DFT results

compound, space group, system, method, remark, result, experimental value
PtCu3, Pm-3m, -, PBE, -, density of states within about 0.2 eV of the Fermi level 0.446 states/eV per atom, -
trigonal Te, "P3₁21, #152", -1% equibiaxial strain in (0001), PBEsol+D3(BJ), -, volume 29.6 Å³/atom, unstrained Te (P3121): volume = 33.94 Å³/atom (diffraction)
CaSrPt₂O₆, "P6̄m2, #187", -, PBEsol, doubtful: the cell is unstable against strain in DFT, elastic constant C11 153.6 GPa; elastic constant C12 62.62 GPa; elastic constant C13 51.99 GPa; elastic constant C33 244.0 GPa; elastic constant C44 -36.72 GPa, -
SnSi₂CGe₂, "Cm, #8", +1.2% equibiaxial strain in (001), PET-MAD-S 1.6 (machine-learned potential), -, volume 19.0 Å³/atom, -
Ta₂VN₃, "P6̄, #174", -, PBEsol, -, lattice constant a 5.087 Å; lattice constant c 2.824 Å; density 11.94 g/cm³; mean distance to the nearest neighbour 2.046 Å, -
CuTe, -, "sheet, under an in-plane biaxial strain of +4.5%", r2SCAN, -, work function 5.03 eV, -
ZnPtF₆, "R3̄, #148", -, PET-OMat-S (machine-learned potential), -, volume 13.2 Å³/atom, volume = 12.37 Å³/atom (diffraction)
Al8P3As2Sb3, P3m1, -, PBE, -, formation energy -0.35 eV/atom, -
CsKHCl, "P4mm, #99", uniaxial strain ∥ [001]: +1.2%, LDA, doubtful, hole mass (harmonic mean over directions) 1.062 m_e, -
GeSi₅, "I4̄m2, #119", pressurized to 1 GPa, GFN1-xTB (tight binding), -, volume 22.1 Å³/atom, -
Ga₂AlPAs₂, "Imm2, #44", -, mBJ, -, hole mass (harmonic mean over directions) 0.266 m_e, -
SrHfMo2P6, Pma2, "+1.5% biaxial strain in the (001) plane, other dimensions held", PBE, -, calculated band gap 0.00 eV, -
Mg4SiGe3N8, P1, -, mBJ, doubtful, hole mass (harmonic mean over directions) 2.788 m_e, -
HfSnO₄, "P4̄m2, #115", -, RPBE, -, calculated smallest direct gap 1.819 eV, -
W3MoGeSi7, Amm2, +1.5% biaxial strain in the (010) plane, PET-OMat-S (machine-learned potential), -, "energy relative to the unstrained cell 7.627 meV/atom; mean in-plane stress, positive in tension 5.781 GPa", -
MgZnO₂, "P3m1, #156", "uniaxial ε_[0001] = -3%, ε⊥ = 0", PBEsol, without LO-TO splitting, highest zone-center phonon frequency 565 cm-1, -
BaCaVO4, I4mm, on the lattice of SrCaVO4, PBEsol, -, density of states within about 0.2 eV of the Fermi level 0.321 states/eV per atom; spin polarisation near the Fermi level 80.24 %; largest spin moment on one atom 0.679 μB, -
InGaS₂, "R3m, #160", in the InGaSe₂ lattice, PBE+D4, -, calculated band gap 0.48 eV, -
Mn₂Ni₄PbGa, "R3̄m, #166", -, MACE-MPA-0 (machine-learned potential), -, lowest optical phonon at the zone centre (negative if imaginary) 83.34 cm⁻¹, -
CoNi₃Al₄, "Im3̄m, #229", "+1% biaxial strain parallel to (001), zero out-of-plane strain", PBEsol, -, mean distance to the nearest neighbour 2.489 Å; shortest distance from Ni to its first shell of neighbours 2.489 Å; longest distance from Ni to its first shell of neighbours 2.489 Å, -
TiAlN₂, "I4̄2d, #122", -, PET-MAD-S 1.6 (machine-learned potential), -, volume 11.4 Å³/atom, -
WSTe, "P6̄m2, #187", -1.2% equibiaxial strain in (0001), LDA, -, volume 20.0 Å³/atom, -
TaNb₃Mo₂C₃, "P3m1, #156", -, PBEsol, doubtful: it includes the strain energy of another functional's geometry, formation energy -0.45 eV/atom, -
TlGaSeTe, "C2, #5", -, PBE, -, formation energy -0.27 eV/atom, -